DFT results

We ran hybrid DFT (HSE06) on strontium calcium selenide (Sr2CaSe3) [P-3m1] and found that its calculated Eg is 3.05 eV.

We ran r2SCAN+rVV10 on Ni5SbTe2 [I4/mmm] and found that its enthalpy of formation is -0.19 eV per atom.

When GeSiS4 [I-4] is calculated with DFT (PBEsol) (remark: without LO-TO splitting), the top zone-centre optical mode is 523 cm⁻¹.

We ran PET-OMat-S (machine-learned potential) on mercury tin sulfide (HgSnS2) [R-3m] and found that its enthalpy of formation is -0.20 eV per atom.

We ran hybrid DFT (HSE06) on Al4N3P [Cm] and found that its calculated Eg is 1.26 eV.

When intermetallic MoWAl [Fmm2] (same cell size and shape as TiWAl) is calculated with DFT (r2SCAN), the average nearest-neighbor distance is 2.697 Å and the avg. NN distance at the Mo site (14 neighbors) is 2.926 Å.

We ran LAK on intermetallic Sc3MoRu4 [P4/mmm] and found that its enthalpy of formation is -0.49 eV per atom.

We ran DFT (r2SCAN) on ordered Sn0.5Ge0.5N [P63/mmc] and found that its enthalpy of formation is 0.39 eV per atom.

We ran DFT (r2SCAN) on SnMgCuNaSe4 [I-4] and found that its harmonic average of the effective mass of holes over crystal directions is 0.595 mₑ.

We ran SCAN on Hf3TiSe8 [P1] and found that its harmonic average of the effective mass of holes over crystal directions is 0.332 mₑ.

We ran HSEsol on intermetallic NiAl3 [Pmmm] and found that its calculated Eg is 0.00 eV. Experiment gives NiAl3 (Pnma) a band gap of 0 eV (metallic, no gap).

When intermetallic LiYCu4 [F-43m] is calculated with MACE-MPA-0 (machine-learned potential), the wavenumber of the lowest-lying optical phonon at the Brillouin zone centre (negative if imaginary) is 103.2 cm⁻¹.

We ran DFT (PBEsol) on Hf4PdAl [I422] and found that its elastic modulus C33 is 175.6 GPa, its elastic modulus C44 is 31.34 GPa, its Voigt-Reuss-Hill Poisson ratio ν_VRH is 0.414, its aggregate compressional wave velocity VP is 3.657 km s⁻¹, its polycrystalline transverse sound velocity is 1.400 km s⁻¹ and its Debye temperature from elastic constants is 176.2 K.

When intermetallic CuAl3 [P4/nmm] is calculated with rev-vdW-DF2, the calculated Eg is 0.00 eV.

We ran DD-r2SCANH on PbHf2SiO8 [Cmm2] and found that its calculated Eg is 3.69 eV.

When strontium nickel oxide (SrNiO3) [P63mc] is calculated with DFT (PBEsol), the bulk modulus is 83 GPa.

We ran DFT (r2SCAN) on ScRbGeBr2Cl4 [C2] and found that its average distance from Cl to its 2 nearest neighbors is 2.578 Å and its average distance from Br to its 2 nearest neighbors is 2.736 Å.

When La2Ag2SiSn [P3m1] is calculated with hybrid DFT (HSE06) (remark: doubtful: it includes the strain energy of another functional's geometry), the enthalpy of formation is -0.66 eV per atom.

When orthorhombic MgSiN2 [Pna21] is calculated with M06-SX, the calculated minimum direct band gap is 6.384 eV. Experimentally, MgSiN2 (Pna21) has a smallest direct gap of 6.35 eV (film, optical transmittance).

When AlInBP3 [Cm] (uniaxial [010] strain of +2.4%) is calculated with DFT (PBEsol), the strain energy Es is 4.241 meV atom⁻¹ and the uniaxial stress (tension positive) is 3.044 GPa.

When yttrium zinc silicide (YZn2Si) [Amm2] is calculated with DFT (LDA), the N(E) within ~0.2 eV of EF is 0.324 states/eV per atom.

We ran DFT (r2SCAN) on ordered Mg0.8Zn0.2S0.4Se0.2Te0.4 [Cm] and found that its ⟨ε∞⟩ is 4.848 and its polarization-averaged long-wavelength refractive index is 2.202.

We ran hybrid DFT (HSE06) on ordered PbS0.2Se0.6Te0.2 [I4mm] (uniaxial [001] strain of -2.25%, laterally clamped) and found that its calculated Eg is 0.65 eV.

We ran hybrid DFT (HSE06) on ordered HgSe0.75Te0.25 [R3m] (-1.2% biaxial strain parallel to (11-20)) and found that its calculated Eg is 0.00 eV.